Benchmark for AgHg2PO4 (Pbam)

Volume. Calculations give 15.63 Å³/atom with r2SCAN. Measurements give 15.33 Å³/atom (diffraction).